Q: What does PBEsol give for trigonal LaAgCdAs$_2$ (space group P3m1, No. 156)?
A: The volume per atom is 23.4 A^3/atom.

Q: What does r²SCAN+rVV10 give for SrCaRhGa (space group R3m)?
A: The volume per atom is 30.1 A^3/atom.

Task: estimate the MACE-MPA-0 (machine-learned potential) result for Pb5Mg2S5Se2 (space group R3m).
Answer: volume per atom 25.4 A^3/atom

Q: What does PBEsol give for tetragonal Sr$_4$PbS$_5$ (space group I4/mmm, No. 139)?
A: The volume per atom is 26.4 A^3/atom.

Q: What does SevenNet-l3i5 (machine-learned potential) give for Ni5Pd3Ag2 (space group C2)?
A: The volume per atom is 13.7 A^3/atom.

Q: What does r²SCAN give for trigonal SrCd$_2$O$_3$ (space group P$\bar{3}$m1, No. 164)?
A: The volume per atom is 14.3 A^3/atom.

Q: What does r²SCAN give for trigonal Al$_2$BP$_2$As (space group P3m1, No. 156) (ε$_{biax}$ = -1% in the (10$\bar{1}$0) plane)?
A: The volume per atom is 18.1 A^3/atom.

Task: estimate the PET-MAD-S 1.6 (machine-learned potential) result for orthorhombic LaWN$_3$ (space group Pmc2$_1$, No. 26).
Answer: volume per atom 13.0 A^3/atom

Task: estimate the r²SCAN result for tetragonal VNb$_3$C$_2$N$_2$ (space group P4/mmm, No. 123).
Answer: volume per atom 10.5 A^3/atom

Q: What does PBEsol give for tetragonal Mn$_3$FeAl$_4$ (space group P4/mmm, No. 123) (ε$_{biax}$ = +3% in the (110) plane)?
A: The volume per atom is 12.7 A^3/atom.

Q: What does r²SCAN give for orthorhombic Ca$_2$ScN$_3$ (space group Immm, No. 71)?
A: The volume per atom is 13.7 A^3/atom.

Q: What does rVV10 give for VSe2 (space group R3m)?
A: The volume per atom is 20.9 A^3/atom.

Q: What does r²SCAN give for antifluorite Mg$_2$Ge?
A: The volume per atom is 21.5 A^3/atom.

Task: estimate the PET-MAD-S 1.6 (machine-learned potential) result for Zn2Ag2Al (space group I4/mmm).
Answer: volume per atom 15.8 A^3/atom

Q: What does r²SCAN give for tetragonal Ga$_3$P$_2$Sb (space group I$\bar{4}$m2, No. 119) (1.5 GPa)?
A: The volume per atom is 22.4 A^3/atom.

Task: estimate the HSE06+D3(BJ) result for C2I4S2 (space group P21/c).
Answer: volume per atom 29.1 A^3/atom

Task: estimate the r²SCAN-L result for cubic LiYCu$_4$ (space group F$\bar{4}$3m, No. 216).
Answer: volume per atom 15.1 A^3/atom

Q: What does r²SCAN give for RuSi2 (space group I4/mcm)?
A: The volume per atom is 14.0 A^3/atom.

Task: estimate the PBEsol result for SrCaCu2 (space group Amm2).
Answer: volume per atom 24.9 A^3/atom

Task: estimate the HSE06 result for Nb2Ni (space group I4/mcm) (+0.8% biaxial strain in the (100) plane).
Answer: volume per atom 15.5 A^3/atom

Q: What does optPBE-vdW give for tetragonal NaH$_4$WNS$_4$ (space group I$\bar{4}$, No. 82)?
A: The volume per atom is 19.1 A^3/atom.

Q: What does LDA give for rhombohedral Al$_2$B$_3$N$_5$ (space group R3m, No. 160) (ε$_{biax}$ = -0.75% in the (0001) plane)?
A: The volume per atom is 7.4 A^3/atom.

Task: estimate the r²SCAN result for monoclinic InGa$_3$Al$_2$As$_6$ (space group Cm, No. 8).
Answer: volume per atom 23.7 A^3/atom

Q: What does PBEsol give for hexagonal CuCNSe (space group P6$_3$mc, No. 186)?
A: The volume per atom is 19.1 A^3/atom.

Task: estimate the PET-OMat-S (machine-learned potential) result for tetragonal In$_4$SnSb (space group P4/mmm, No. 123).
Answer: volume per atom 28.1 A^3/atom

Task: estimate the r²SCAN+rVV10 result for rhombohedral PbB$_2$SnO$_6$ (space group R$\bar{3}$, No. 148).
Answer: volume per atom 12.0 A^3/atom

Task: estimate the r²SCAN+rVV10 result for monoclinic Mg$_4$CuAg$_3$Al$_4$ (space group P2/m, No. 10).
Answer: volume per atom 17.3 A^3/atom

Q: What does r²SCAN give for triclinic Bi$_4$O$_7$ (space group P$\bar{1}$, No. 2)?
A: The volume per atom is 15.6 A^3/atom.
Experiment gives it a volume of 15.47 Å³/atom (diffraction).

Q: What does r²SCAN+rVV10 give for rhombohedral SiP (space group R$\bar{3}$m, No. 166)?
A: The volume per atom is 20.4 A^3/atom.
When SiP (Cmc21) is measured, the volume is 20.64 Å³/atom (293 K, diffraction).

Task: estimate the MACE-MPA-0 (machine-learned potential) result for monoclinic Y$_4$ZrSc$_3$P$_4$ (space group C2/m, No. 12).
Answer: volume per atom 20.7 A^3/atom

Q: What does EAM (force field) give for tetragonal Pt$_3$Pd (space group I4/mmm, No. 139) (ε$_{biax}$ = -1.5% in the (001) plane)?
A: The volume per atom is 14.8 A^3/atom.

Q: What does LDA give for monoclinic CuCd$_2$InSe$_4$ (space group Cm, No. 8) (ε$_{biax}$ = +2% in the (010) plane)?
A: The volume per atom is 26.0 A^3/atom.